SnSi$_{6}$C (space group Pm, monoclinic) by r2SCAN => cell parameter a 6.127 Å, b lattice parameter 3.675 Å, length of lattice vector c 6.602 Å, mass density 3.342 g/cm³, average nearest-neighbor distance 2.165 Å, ∠(a, c) of the conventional cell 90.06 °
Ba$_{2}$BiNbO$_{6}$ (space group C2/m, monoclinic), uniaxially strained by +1.6% along [001] by r2SCAN => cell parameter a 10.49 Å, b lattice parameter 6.003 Å, length of lattice vector c 6.209 Å, mass density 7.043 g/cm³, average nearest-neighbor distance 2.179 Å, minimum first-shell distance around Ba 2.725 Å
Ca$_{3}$GeN$_{3}$ (space group R$\bar{3}$, rhombohedral) by r2SCAN => cell parameter a 9.176 Å, length of lattice vector c 9.289 Å, mass density 3.455 g/cm³, average nearest-neighbor distance 2.114 Å; vs experiment: a = 9.208, c = 9.268 Å (powder X-ray diffraction)
In5PAs2Sb2 (space group Imm2) by r2SCAN => cell parameter a 4.417 Å, b lattice parameter 22.06 Å, length of lattice vector c 6.245 Å, mass density 5.449 g/cm³, average nearest-neighbor distance 2.651 Å, minimum first-shell distance around In 2.573 Å
carbon dioxide (CO$_{2}$) (space group P4$_{2}$/mnm, tetragonal) by HSE06+D3 (remark: doubtful: two programs disagree under rVV10) => cell parameter a 4.337 Å
InAl$_{2}$P$_{3}$ (space group Imm2, orthorhombic), +2.4% (001) biaxial strain by PBEsol => cell parameter a 4.050 Å, b lattice parameter 12.15 Å, length of lattice vector c 5.451 Å, mass density 3.240 g/cm³, average nearest-neighbor distance 2.406 Å, minimum first-shell distance around In 2.533 Å
PbSnSSe (space group Cm) by PBEsol => cell parameter a 14.28 Å, b lattice parameter 4.146 Å, length of lattice vector c 8.565 Å, mass density 7.087 g/cm³, average nearest-neighbor distance 2.706 Å, ∠(a, c) of the conventional cell 126.1 °
CsBiN (space group C2/m, monoclinic), +1% (010) biaxial strain by r2SCAN => cell parameter a 9.562 Å, b lattice parameter 5.447 Å, length of lattice vector c 9.245 Å, mass density 5.131 g/cm³, average nearest-neighbor distance 2.544 Å, minimum first-shell distance around Cs 3.334 Å
Zr4TiNbN6 (space group P3m1) by r2SCAN => cell parameter a 3.186 Å, length of lattice vector c 15.56 Å, mass density 7.156 g/cm³, average nearest-neighbor distance 2.239 Å
Nb2VMn3 (space group P4/mmm), +1% biaxial strain in the (110) plane by r2SCAN => cell parameter a 2.991 Å, length of lattice vector c 9.069 Å, mass density 8.221 g/cm³, average nearest-neighbor distance 2.568 Å, minimum first-shell distance around Mn 2.525 Å, longest center-to-vertex distance in the Mn coordination polyhedron 3.125 Å
B2PSb (space group R3m) by r2SCAN => cell parameter a 3.469 Å, length of lattice vector c 17.08 Å, mass density 4.880 g/cm³, average nearest-neighbor distance 2.033 Å
GeSe2 (space group I-42d), -1.5% biaxial strain in the (110) plane by r2SCAN => cell parameter a 5.962 Å, length of lattice vector c 9.387 Å, mass density 4.592 g/cm³, average nearest-neighbor distance 2.367 Å, minimum first-shell distance around Ge 2.367 Å, longest center-to-vertex distance in the Ge coordination polyhedron 2.369 Å; vs experiment: unstrained GeSe2 (I-42d): a = 5.731, c = 9.691 Å (powder X-ray diffraction); unstrained GeSe2 (amorphous): density = 4.22 g/cm³
BiGaO$_{3}$ (space group Cm, monoclinic) by HSE06 => cell parameter a 5.264 Å, b lattice parameter 5.232 Å, length of lattice vector c 4.793 Å, mass density 8.232 g/cm³, average nearest-neighbor distance 1.948 Å, ∠(a, c) of the conventional cell 93.33 °
HfVI$_{6}$ (space group C2/m, monoclinic) by r2SCAN+D3(BJ) => cell parameter a 7.214 Å, b lattice parameter 12.50 Å, length of lattice vector c 6.706 Å, mass density 5.443 g/cm³, average nearest-neighbor distance 2.829 Å, ∠(a, c) of the conventional cell 90.00 °
AgIrS$_{2}$ (space group R$\bar{3}$m, rhombohedral) by r2SCAN => cell parameter a 3.571 Å, length of lattice vector c 21.30 Å, mass density 7.711 g/cm³, average nearest-neighbor distance 2.373 Å
Ca$_{6}$InGaO$_{2}$ (space group Fm$\bar{3}$m, cubic) by r2SCAN => cell parameter a 9.631 Å, mass density 3.398 g/cm³, average nearest-neighbor distance 2.607 Å, minimum first-shell distance around Ca 2.408 Å, longest center-to-vertex distance in the Ca coordination polyhedron 2.408 Å
InAl3N4 (space group P3m1), +2% uniaxial strain along [0001] by r2SCAN => cell parameter a 3.190 Å, length of lattice vector c 10.68 Å, mass density 4.446 g/cm³, average nearest-neighbor distance 1.924 Å, minimum first-shell distance around N 1.882 Å, longest center-to-vertex distance in the N coordination polyhedron 2.078 Å
Y2ZnIn (space group P4/mmm) by r2SCAN => cell parameter a 3.641 Å, length of lattice vector c 7.396 Å, mass density 6.063 g/cm³, average nearest-neighbor distance 3.133 Å, avg. distance from Y to its 14 NNs 3.381 Å
SrCaYAgSe$_{4}$ (space group P2/m, monoclinic), +1.6% (001) biaxial strain by r2SCAN => cell parameter a 7.323 Å, b lattice parameter 4.277 Å, length of lattice vector c 7.271 Å, mass density 4.963 g/cm³, average nearest-neighbor distance 2.932 Å, minimum first-shell distance around Se 2.868 Å
spinel zinc gallium oxide (space group Fd$\bar{3}$m, cubic), uniaxially strained by -1% along [111] by r2SCAN => cell parameter a 8.315 Å, mass density 6.213 g/cm³, average nearest-neighbor distance 1.971 Å, minimum first-shell distance around Ga 1.986 Å, longest center-to-vertex distance in the Ga coordination polyhedron 1.991 Å, average transverse strain 0.255 %; vs experiment: unstrained ZnGa2O4 (Fd-3m): density = 6.1544 g/cm³; unstrained ZnGa2O4 (spinel, Fd-3m): a = 8.323 Å
CuSn$_{2}$GaO$_{4}$ (space group C2/m, monoclinic), uniaxially strained by +2% along [001] by HSE06 => cell parameter a 11.86 Å, b lattice parameter 3.230 Å, length of lattice vector c 6.270 Å, mass density 6.172 g/cm³, average nearest-neighbor distance 1.963 Å, minimum first-shell distance around Ga 1.912 Å
TeSe$_{2}$ (space group C2, monoclinic), uniaxially strained by -2% along [010] by HSE06+D3 => cell parameter a 8.087 Å, b lattice parameter 4.290 Å, length of lattice vector c 5.220 Å, mass density 5.240 g/cm³, average nearest-neighbor distance 2.442 Å, minimum first-shell distance around Se 2.379 Å
W2MoS6 (space group Cm) by r2SCAN+D3(BJ) => cell parameter a 12.49 Å, b lattice parameter 3.170 Å, length of lattice vector c 9.579 Å, mass density 6.752 g/cm³, average nearest-neighbor distance 2.400 Å, ∠(a, c) of the conventional cell 121.7 °
TiAgAl$_{2}$ (space group P4mm, tetragonal) by r2SCAN => cell parameter a 2.968 Å, length of lattice vector c 7.381 Å, mass density 5.356 g/cm³, average nearest-neighbor distance 2.722 Å
MgInAlO4 (space group R3m), +1% uniaxial strain along [0001] by r2SCAN => cell parameter a 3.271 Å, length of lattice vector c 25.36 Å, mass density 4.879 g/cm³, average nearest-neighbor distance 1.945 Å, minimum first-shell distance around O 1.864 Å, longest center-to-vertex distance in the O coordination polyhedron 2.181 Å
Nb$_{2}$WMo (space group Pmmm, orthorhombic) by r2SCAN => cell parameter a 3.218 Å, b lattice parameter 4.547 Å, length of lattice vector c 4.570 Å, mass density 11.56 g/cm³, average nearest-neighbor distance 2.785 Å
KAgCdS$_{2}$ (space group P2/c, monoclinic) by r2SCAN => cell parameter a 7.143 Å, b lattice parameter 5.518 Å, length of lattice vector c 6.937 Å, mass density 4.056 g/cm³, average nearest-neighbor distance 2.575 Å, ∠(a, c) of the conventional cell 104.4 °
Si4C3Ge (space group P-43m) by r2SCAN => cell parameter a 4.660 Å, mass density 3.627 g/cm³, average nearest-neighbor distance 1.994 Å, minimum first-shell distance around C 1.966 Å, longest center-to-vertex distance in the C coordination polyhedron 1.966 Å
stannite Cu2CdSiTe4 (space group I-42m), +1% biaxial strain in the (110) plane by r2SCAN => cell parameter a 6.155 Å, length of lattice vector c 11.98 Å, mass density 5.696 g/cm³, average nearest-neighbor distance 2.603 Å, minimum first-shell distance around Cu 2.583 Å, longest center-to-vertex distance in the Cu coordination polyhedron 2.590 Å; vs experiment: unstrained Cu2CdSiTe4 (stannite, I-42m): density = 5.86 g/cm³ (300 K, X-ray); unstrained Cu2CdSiTe4 (tetragonal, I-42m): a = 6.12, c = 11.79 Å
Zr$_{2}$GeSiO$_{8}$ (space group I$\bar{4}$, tetragonal) by r2SCAN => cell parameter a 4.807 Å, length of lattice vector c 10.57 Å, mass density 5.592 g/cm³, average nearest-neighbor distance 1.782 Å
CdZn$_{4}$S$_{2}$Se$_{3}$ (space group R3m, rhombohedral) by r2SCAN => cell parameter a 3.992 Å, length of lattice vector c 49.10 Å, mass density 4.963 g/cm³, average nearest-neighbor distance 2.401 Å
In$_{3}$AlAsSb$_{3}$ (space group Amm2, orthorhombic) by r2SCAN => cell parameter a 4.487 Å, b lattice parameter 8.979 Å, length of lattice vector c 12.70 Å, mass density 5.268 g/cm³, average nearest-neighbor distance 2.666 Å